triclinic C20Br14N4 in P-1, at 3 GPa
functional: r2SCAN+D3(BJ)
calculated band gap: 1.24 eV

rhombohedral Bi2O3 in R3m
functional: r2SCAN+D3(BJ)
remark: doubtful: two programs disagree under rVV10
calculated band gap: 2.68 eV
experiment: Bi2O3 (P21/c): band gap 2.8 eV (approximate)

monoclinic Rb2Se5 in C2/m, on the lattice of K2Se5
functional: B1WC
calculated band gap: 1.57 eV

VNb2S3Se3 in P3m1, on the lattice of TaNb2S3Se3
functional: r2SCAN-L
calculated band gap: 0.00 eV

tetragonal VPd2Au in P4/mmm
functional: HSE06
calculated band gap: 0.00 eV

rhombohedral Ca2Rh3Pt in R-3m, at 2.5 GPa
functional: HSE06
calculated band gap: 0.00 eV

trigonal SrAg2SeTe in P3m1, -3% biaxial strain in the (10-10) plane
functional: HSE06
calculated band gap: 1.17 eV

rhombohedral Sc2S2Se in R-3m
functional: DD-r2SCANH
calculated band gap: 2.85 eV

orthorhombic ordered In0.4Ga0.6As in Imm2, +1% biaxial strain in the (001) plane
functional: evGW0@r2SCAN
calculated band gap: 0.78 eV
experiment: In0.4Ga0.6As (alloy, F-43m): band gap 0.9 eV (polycrystal, direct, n-type, extrapolated to 0 K, optical absorption)

orthorhombic PbSnSeTe in Amm2
functional: rVV10
remark: doubtful: the gap is so narrow that the bands may be crossed or inverted
calculated band gap: 0.05 eV

monoclinic Na5NpO6 in C2/m, +2.25% biaxial strain in the (100) plane, other dimensions held
functional: HSE06
calculated band gap: 3.28 eV

monoclinic Al2W2O7 in C2/m
functional: HSE06
calculated band gap: 0.00 eV

triclinic ordered Cd0.5Hg0.5GeP1.5As0.5 in P1, on the lattice of ZnHgGe2P3As
functional: HSE06
calculated band gap: 1.42 eV

tetragonal Mn3Pt in P-4m2, +4.5% biaxial strain in the (100) plane
functional: PBEsol
calculated band gap: 0.00 eV
experiment: unstrained Mn3Pt (cubic L1_2, Pm-3m): band gap 0 eV (metallic, no gap)

orthorhombic Cl in Cmce, +1.5% uniaxial strain along [100]
functional: QSGW
remark: doubtful: the step to a band edge, which was taken from another method's bands, may not hold here
calculated band gap: 7.45 eV

hexagonal K3Bi in P63/mmc, at 1 GPa
functional: LDA
calculated band gap: 0.27 eV

tetragonal PdAu6Ga in I4/mmm
functional: r2SCAN+D3(BJ)-ATM
calculated band gap: 0.00 eV

PbH4 in C2/c
functional: r2SCAN+D3(BJ)
calculated band gap: 4.35 eV

monoclinic Zn3V2O8 in C2/m
functional: r2SCAN
calculated band gap: 2.96 eV
experiment: Zn3V2O8 (Cmce): band gap 2.96 eV (powder, UV-vis absorption edge with integrating sphere)

tetragonal ordered Cd0.6Hg0.4S0.6Te0.4 in I-4m2, +1.2% uniaxial strain along [001]
functional: LDA
calculated band gap: 0.00 eV

CaTl2As2 in P63/mmc
functional: optB88-vdW
calculated band gap: 0.00 eV

tetragonal K2Na2PoS in P4/nmm
functional: DD-RSH-CAM
calculated band gap: 2.72 eV

orthorhombic Ca2LaPt2PdCd3 in Amm2
functional: LDA
calculated band gap: 0.00 eV

orthorhombic ordered Ba0.5Sr0.5RuO3 in Imm2
functional: PBEsol+DMFT
calculated band gap: 0.00 eV